Simulation summary

Task: estimate the PBE+D3(BJ) result for monoclinic BiSbTe3 (No. 8) (remark: doubtful).
Answer: DOS within ~0.2 eV of EF 0.053 states/eV per atom

Task: estimate the GGA-PBE result for monoclinic Ti3V3C2N4 (No. 12) ((001) in-plane biaxial strain of -1.2%).
Answer: lattice parameter a 9.785 Å, unit-cell edge length b 2.940 Å, cell length c 8.401 Å, volumetric mass density 5.678 g/cm^3, mean nearest-neighbour distance 2.038 Å and shortest Ti nearest-neighbour distance 2.058 Å

Q: What does GGA-PBEsol give for orthorhombic MoAg (No. 65) ((100) in-plane biaxial strain of -1%)?
A: The calculated Eg is 0.0 eV.

Task: estimate the PET-OMat-S (machine-learned potential) result for tetragonal K2TiWO6 (No. 123).
Answer: elastic stiffness coefficient c44 94.85 GPa, ν_VRH 0.218, longitudinal sound velocity vl (polycrystalline) 7.451 km/s, transverse wave speed cT in a polycrystalline solid 4.474 km/s and θD from elastic constants 633.1 K

Q: What does rVV10 give for trigonal Ge2Y2O5 (No. 164)?
A: The calculated Eg is 0.8 eV.

Task: estimate the GLLB-SC result for triclinic ordered BeI1.25Br0.75 (No. 1) ((001) in-plane biaxial strain of -1.5%).
Answer: calculated Eg 6.8 eV

Task: estimate the GGA-PBE result for tetragonal Sr2RuNbO6 (No. 123) (remark: doubtful: it includes the strain energy of another functional's geometry).
Answer: enthalpy of formation -2.5 eV per atom

Task: estimate the GGA-PBEsol result for ilmenite NaSbO3 (No. 148) ((0001) in-plane biaxial strain of +0.5%).
Answer: strain along the (0001) plane normal -0.302 %

Task: estimate the r²SCAN+D3(BJ) result for WMo2ReS8 (Pmm2).
Answer: lattice parameter a 3.164 Å, unit-cell edge length b 12.31 Å, cell length c 5.504 Å, volumetric mass density 6.339 g/cm^3 and mean nearest-neighbour distance 2.391 Å

Q: What does GGA-PBE give for tetragonal PbSiGe2 (No. 115) (lattice parameters set to SnSiGe2 values) (remark: doubtful)?
A: The DOS within ~0.2 eV of EF is 0.070 states/eV per atom.

Q: What does PET-OMat-S (machine-learned potential) give for orthorhombic ZnCdB4H16 (No. 35) (remark: without LO-TO splitting)?
A: The highest phonon wavenumber at q = 0 (without LO–TO splitting) is 2563 cm-1.

Task: estimate the GGA-PBEsol result for BaPbZr2O6 (Pmm2) (-3% biaxial strain in the (001) plane).
Answer: εs 40

Q: What does GGA-PBE give for orthorhombic GaAlNAs (No. 26)?
A: The DOS within ~0.2 eV of EF is 0.018 states/eV per atom.

Task: estimate the B3LYP result for rhombohedral CuCNSe (No. 160) (lattice parameters set to CuCNS values).
Answer: calculated Eg 3.1 eV

Task: estimate the MACE-MPA-0 (machine-learned potential) result for scheelite-type SrMoO4.
Answer: mean atomic volume 15 Å^3/atom
Experiment gives SrMoO4 (I41/a) a volume of 14.71 Å³/atom (diffraction).

Task: estimate the PBEsol+SOC result for a 2D slab of HfTiS2Se2 (uniaxial strain εxx = +0.8%, x ∥ shortest lattice vector) (remark: doubtful).
Answer: electron work function 5.5 eV